First-principles data

compound & space group & case & theory & result & measured \\
\hline
rock-salt VH & Fm-3m & - & PBEsol & density ρ 5.809 g/cm³; average nearest-neighbor distance ⟨d$_{NN}$⟩ 1.951 Å; lattice parameter a 3.902 Å; mean distance between the vanadium site and the 6 closest atoms 1.951 Å & VH (phase not stated): density = 5.4 g/cm³ \\
ordered InP$_{0.6}$As$_{0.4}$ & No. 119 & - & PBE & density ρ 4.900 g/cm³; average nearest-neighbor distance ⟨d$_{NN}$⟩ 2.608 Å; lattice parameter a 4.281 Å; c 30.21 Å; mean distance between the indium site and the 4 closest atoms 2.620 Å & - \\
aluminum selenide (Al$_{2}$Se$_{3}$) & No. 169 & - & PBEsol & density ρ 3.997 g/cm³; average nearest-neighbor distance ⟨d$_{NN}$⟩ 2.393 Å; lattice parameter a 6.809 Å; c 18.06 Å; average distance from the Al site to its first coordination shell 2.467 Å & Al2Se3 (wurtzite, P63mc): density = 3.9 g/cm³ \\
B$_{3}$N$_{2}$Sb & No. 187 & - & r2SCAN+rVV10 & density ρ 3.514 g/cm³; average nearest-neighbor distance ⟨d$_{NN}$⟩ 1.801 Å; lattice parameter a 3.120 Å; mean distance between the antimony site and the 3 closest atoms 1.801 Å & - \\
MnPtAgSn & F-43m & - & PBEsol & density ρ 11.92 g/cm³; average nearest-neighbor distance ⟨d$_{NN}$⟩ 2.784 Å; lattice parameter a 6.428 Å; mean distance between the tin site and the 8 closest atoms 2.784 Å & - \\
antifluorite Ag2Te & Fm-3m & - & LDA & density ρ 8.281 g/cm³; average nearest-neighbor distance ⟨d$_{NN}$⟩ 2.817 Å; lattice parameter a 6.506 Å; mean distance between the silver site and the 4 closest atoms 2.817 Å & density = 8 g/cm³ (β, cubic, X-ray), a = 6.572 Å (α, cubic, high-temperature modification) \\
WSeTe & P-6m2 & P-6m2 order with 7% unlike pairs & rev-vdW-DF2 & density ρ 9.426 g/cm³; average nearest-neighbor distance ⟨d$_{NN}$⟩ 2.630 Å; lattice parameter a 3.416 Å; c 27.22 Å & - \\
GePb3C3Sn & Pm & - & PBEsol & density ρ 8.456 g/cm³; average nearest-neighbor distance ⟨d$_{NN}$⟩ 2.308 Å; lattice parameter a 6.829 Å; length of lattice vector b 3.771 Å; c 6.863 Å; β (conventional cell) 109.4 degrees & - \\
ordered Ba$_{0.25}$Sr$_{0.75}$F$_{2}$ & No. 221 & - & PBE & density ρ 4.320 g/cm³; average nearest-neighbor distance ⟨d$_{NN}$⟩ 2.567 Å; lattice parameter a 5.965 Å; mean distance between the barium site and the 8 closest atoms 2.657 Å & - \\
ordered Mg$_{0.25}$Zn$_{0.75}$Se & No. 221 & - & PBE & density ρ 5.623 g/cm³; average nearest-neighbor distance ⟨d$_{NN}$⟩ 2.705 Å; lattice parameter a 5.410 Å; mean distance between the selenium site and the 6 closest atoms 2.705 Å & - \\
Ge$_{2}$Sc$_{2}$Te$_{5}$ & No. 164 & - & PBEsol & density ρ 5.847 g/cm³; average nearest-neighbor distance ⟨d$_{NN}$⟩ 2.884 Å; lattice parameter a 4.120 Å; c 16.87 Å; mean distance between the scandium site and the 6 closest atoms 2.928 Å & - \\
AgSb$_{3}$ & No. 221 & - & PBE & density ρ 7.688 g/cm³; average nearest-neighbor distance ⟨d$_{NN}$⟩ 3.306 Å; lattice parameter a 4.675 Å; mean distance between the antimony site and the 12 closest atoms 3.306 Å & - \\
Ir$_{3}$CoAl$_{6}$ & No. 156 & - & PBEsol & density ρ 8.857 g/cm³; average nearest-neighbor distance ⟨d$_{NN}$⟩ 2.478 Å; lattice parameter a 4.131 Å; c 10.12 Å; mean distance between the iridium site and the 11 closest atoms 2.639 Å & - \\
HfTiS$_{2}$Se$_{2}$ & No. 5 & - & PBEsol & density ρ 4.524 g/cm³; average nearest-neighbor distance ⟨d$_{NN}$⟩ 2.321 Å; lattice parameter a 7.950 Å; length of lattice vector b 10.36 Å; c 5.621 Å; β (conventional cell) 134.7 degrees & - \\
tungsten carbide (WC) & No. 194 & - & PBE & density ρ 15.30 g/cm³; average nearest-neighbor distance ⟨d$_{NN}$⟩ 2.217 Å; lattice parameter a 2.920 Å; c 5.758 Å; mean distance between the tungsten site and the 6 closest atoms 2.217 Å & WC (hexagonal, P-6m2): density = 15.55 g/cm³ (theoretical density) \\
Bi$_{2}$VPO$_{8}$ & No. 82 & - & PBE & density ρ 6.876 g/cm³; average nearest-neighbor distance ⟨d$_{NN}$⟩ 1.783 Å; lattice parameter a 5.063 Å; c 11.83 Å; mean distance between the phosphorus site and the 4 closest atoms 1.569 Å & - \\
V$_{2}$MoS$_{6}$ & No. 136 & - & PBEsol & density ρ 4.196 g/cm³; average nearest-neighbor distance ⟨d$_{NN}$⟩ 2.258 Å; lattice parameter a 5.695 Å; c 9.522 Å; mean distance between the sulfur site and the 3 closest atoms 2.327 Å & - \\
InGaTe3 & R32 & - & PBEsol & density ρ 6.364 g/cm³; average nearest-neighbor distance ⟨d$_{NN}$⟩ 2.831 Å; lattice parameter a 7.254 Å; c 19.49 Å & - \\
Hf3Si5C4Ge4 & Pm & - & PBEsol & density ρ 7.177 g/cm³; average nearest-neighbor distance ⟨d$_{NN}$⟩ 2.108 Å; lattice parameter a 5.166 Å; length of lattice vector b 3.138 Å; c 14.55 Å; β (conventional cell) 95.89 degrees & - \\
PbCdSSe & No. 25 & - & PBE & density ρ 6.524 g/cm³; average nearest-neighbor distance ⟨d$_{NN}$⟩ 2.743 Å; lattice parameter a 4.318 Å; length of lattice vector b 5.747 Å; c 4.417 Å; mean distance between the cadmium site and the 2 closest atoms 2.567 Å & - \\
Cd2Bi & P63/mmc & - & PBEsol & density ρ 9.490 g/cm³; average nearest-neighbor distance ⟨d$_{NN}$⟩ 3.052 Å; lattice parameter a 5.359 Å; c 6.104 Å; average distance from the Cd site to its first coordination shell 3.344 Å & - \\
In$_{3}$SbSe$_{3}$Te$_{3}$ & No. 8 & - & PBEsol & density ρ 6.353 g/cm³; average nearest-neighbor distance ⟨d$_{NN}$⟩ 2.747 Å; lattice parameter a 19.34 Å; length of lattice vector b 4.132 Å; c 7.127 Å; β (conventional cell) 94.44 degrees & - \\
hcp copper & No. 194 & - & PBE & density ρ 8.722 g/cm³; average nearest-neighbor distance ⟨d$_{NN}$⟩ 2.576 Å; lattice parameter a 2.577 Å; c 4.206 Å; min. NN distance for Cu 2.576 Å & Cu (fcc, Fm-3m): density = 8.9 g/cm³ (298 K) \\
Mn$_{3}$Ge & No. 221 & - & PBE & density ρ 8.126 g/cm³; average nearest-neighbor distance ⟨d$_{NN}$⟩ 2.579 Å; lattice parameter a 3.647 Å; mean distance between the manganese site and the 12 closest atoms 2.579 Å & a = 3.802 Å (powder, X-ray Rietveld refinement) \\
Cu$_{2}$AuAl & No. 225 & - & PBEsol & density ρ 10.66 g/cm³; average nearest-neighbor distance ⟨d$_{NN}$⟩ 2.609 Å; lattice parameter a 6.025 Å; mean distance between the gold site and the 8 closest atoms 2.609 Å & - \\
HfZrS4 & P2/m & - & PBE+D3(BJ) & density ρ 5.088 g/cm³; average nearest-neighbor distance ⟨d$_{NN}$⟩ 2.539 Å; lattice parameter a 5.735 Å; length of lattice vector b 3.615 Å; c 6.263 Å; β (conventional cell) 90.01 degrees & - \\
gallium antimonide (GaSb) & - & - & PBE & density ρ 5.311 g/cm³; average nearest-neighbor distance ⟨d$_{NN}$⟩ 2.689 Å; lattice parameter a 6.210 Å; mean distance between the antimony site and the 4 closest atoms 2.689 Å & density = 5.6146 g/cm³ (zinc blende, 300 K, X-ray density), a = 6.095 Å (298 K) \\
YInNi$_{2}$O$_{6}$ & No. 146 & - & PBEsol & density ρ 6.696 g/cm³; average nearest-neighbor distance ⟨d$_{NN}$⟩ 1.970 Å; lattice parameter a 5.270 Å; c 12.90 Å; mean distance between the yttrium site and the 6 closest atoms 2.306 Å & - \\
PdPt & No. 74 & - & LDA & density ρ 17.28 g/cm³; average nearest-neighbor distance ⟨d$_{NN}$⟩ 2.736 Å; lattice parameter a 5.471 Å; length of lattice vector b 7.736 Å; c 5.476 Å & - \\
perovskite ETO & No. 221 & under biaxial strain of +1.5% in the (001) plane & PBEsol & density ρ 6.903 g/cm³; average nearest-neighbor distance ⟨d$_{NN}$⟩ 2.107 Å; smallest first-neighbour distance of europium 2.752 Å; maximum first-shell bond length around europium 2.784 Å; strain component in the direction normal to (001) -0.841 % & unstrained EuTiO3 (perovskite type, Pm-3m): density = 6.952 g/cm³ (X-ray cell volume) \\
SrYCoO$_{4}$ & No. 63 & Amm2 ordered phase, 78% dissimilar pairs & PBEsol & density ρ 6.076 g/cm³; average nearest-neighbor distance ⟨d$_{NN}$⟩ 2.015 Å; lattice parameter a 5.239 Å; length of lattice vector b 11.84 Å; c 5.280 Å & - \\
ordered Ta$_{0.5}$Nb$_{0.5}$Sb & No. 8 & - & PBEsol & density ρ 10.39 g/cm³; average nearest-neighbor distance ⟨d$_{NN}$⟩ 2.771 Å; lattice parameter a 12.63 Å; length of lattice vector b 3.690 Å; c 7.424 Å; β (conventional cell) 107.1 degrees & - \\